Bi12TiO20 in I23; optB86b-vdW; theoretical E_g (direct) 2.70 eV
KBaB5O9 in P21/c; RPBE; enthalpy of formation -2.4 eV/atom
CsDyCdSe3 in Cmcm; BLYP; enthalpy of formation -1.4 eV/atom
SrAuSi3 in I4mm; vdW-DF2; a 4.599 Å; length of lattice vector c 10.231 Å; vs observed: a = 4.409, c = 9.947 Å
Yb2CdS4 thiospinel; HSE06; V/N 25 Å3/atom; vs observed: volume = 24.24 Å³/atom (diffraction)
L21 Ru2VGe; LAK; spin moment per V atom 1.06 μB
CoTa2O6 in P42/mnm; r2SCAN+D3; spin moment per Co atom 2.58 μB
orthorhombic CaGeO3 perovskite; HSE06+D3; V/N 10 Å3/atom; vs observed: volume = 10.32 Å³/atom (diffraction)
Li2In2SiS6 in Cc; rev-vdW-DF2; a 12.126 Å; b 7.005 Å; length of lattice vector c 12.117 Å; lattice angle β 110.33 °; vs observed: a = 12.074, b = 7.022, c = 12.08 Å (single crystal, 296 K, single-crystal diffraction, on the paper's own axes)
α-Na3SbS4; BLYP (remark: the highest of several in any direction); longitudinal optical phonon frequency at the Γ point 361 cm^-1
Ca2CuO3 in Immm; r2SCAN+rVV10; cohesive energy 5.32 eV/atom
mohite (Cu2SnS3); vdW-DF2 (remark: without LO-TO splitting); top zone-centre optical mode 291 cm^-1
CaF2 in Fm-3m; AM05; zone-center transverse-optic mode frequency ω_TO 235 cm^-1; vs observed: zone-centre TO phonon = 272 cm⁻¹ (fluorite, 100 K)
K2CuGa3Se6 in C2/c, on the r2SCAN+rVV10 structure; an optimally tuned hybrid with spin-orbit coupling; theoretical E_g 3.1 eV
NaBrO3 in P213; revPBE; static dielectric constant ε_0 7; vs observed: static permittivity = 5.96 (NaClO3 structure, single crystal, 298 K)
red bronze KMo3O9 in C2/m; RPBE; enthalpy of formation -1.9 eV/atom
α-Sc; r2SCAN0; Debye temperature T_D 442 K; vs observed: Debye temperature = 360 K (low-temperature value)
alpha-Sr; PBE; compressional wave velocity v_p 2.73 km/s; v_T 1.56 km/s; Debye temperature T_D 128 K; vs observed: longitudinal speed of sound = 2780 m/s (293 K), transverse speed of sound = 1520 m/s, Debye temperature = 148 K (fcc)
Mo2S3 in P21/m; BEEF-vdW; spin moment per Mo atom 0.00 μB
vacancy-ordered double perovskite Rb2TeBr6 in Fm-3m; LAK; enthalpy of formation -1.2 eV/atom
marcasite-type OsP2; r²SCAN; V/N 15 Å3/atom; vs observed: volume = 14.64 Å³/atom (diffraction)
NbMn2 in P63/mmc; PBEsol (remark: in its own antiferromagnetic order); net magnetization 0.0 μB/atom
VAu2 in Cmcm; B3LYP; V/N 18 Å3/atom; vs observed: volume = 15.93 Å³/atom (diffraction)
rhombohedral B4C; B3LYP; theoretical E_g (direct) 3.09 eV; vs observed: band gap = 2.1 eV (rhombohedral, 298 K, listed as direct)